DFT (r2SCAN) gives Ru2CoAl3 (P4/mmm) a lattice parameter along the a axis of 2.938 Å and a lattice parameter c of 8.807 Å. In experiments on GdBi2O4Cl (P4/mmm), a = 3.876, c = 8.922 Å (diffraction). DFT (PBEsol) predicts that tetragonal GdBi2O4Cl (P4/mmm) has a lattice parameter along the a axis of 3.868 Å and a lattice parameter c of 8.867 Å. DFT (r2SCAN) predicts that tetragonal Nb3Ru intermetallic (P4/mmm) has a lattice parameter along the a axis of 4.556 Å and a lattice parameter c of 3.217 Å. DFT (r2SCAN) predicts that the Zn_Ga defect (site 2 of 3) in triclinic ordered In0.125Ga0.375Al0.5P (P1) (substitution level 1/6) has a lattice parameter along the a axis of 3.888 Å, a unit-cell parameter b of 8.752 Å, a lattice parameter c of 10.32 Å, an average nearest-neighbor distance at the 4-coordinate dopant site of 2.363 Å and a ΔV_atom/V_atom of -0.172 %. DFT (PBEsol) gives the Re_Mn defect in tetragonal TiMnAl2 intermetallic (P4/mmm) (substitution level 1/8) a lattice parameter along the a axis of 2.782 Å, a lattice parameter c of 7.438 Å, an average nearest-neighbor distance at the 12-coordinate dopant site of 2.681 Å and a ΔV_atom/V_atom of 1.141 %. r2SCAN+D3(BJ) gives monoclinic vanadium molybdenum telluride (V2MoTe6) (C2/m) a lattice parameter along the a axis of 17.18 Å, a unit-cell parameter b of 3.550 Å, a lattice parameter c of 7.982 Å, a crystallographic density Dx of 7.098 g/cc, a ⟨dNN⟩ of 2.622 Å and a lattice parameter β (conventional cell) of 112.2 °. DFT (r2SCAN) gives the Al_Ge defect (12-fold site) in rhombohedral tantalum germanide (Ta8Ge5) (R-3m) (substitution level 1/10) a lattice parameter along the a axis of 5.581 Å, a lattice parameter c of 25.99 Å, an average nearest-neighbor distance at the 12-coordinate dopant site of 2.780 Å and a ΔV_atom/V_atom of 0.106 %. DFT (r2SCAN) gives Ni substituting for Pt (4-fold site) in Ba2Pt3CuGe4 (C222) (1 in 9) a lattice parameter along the a axis of 6.360 Å, a unit-cell parameter b of 6.380 Å, a lattice parameter c of 10.10 Å, an average nearest-neighbor distance at the 4-coordinate dopant site of 2.442 Å and a ΔV_atom/V_atom of -0.899 %.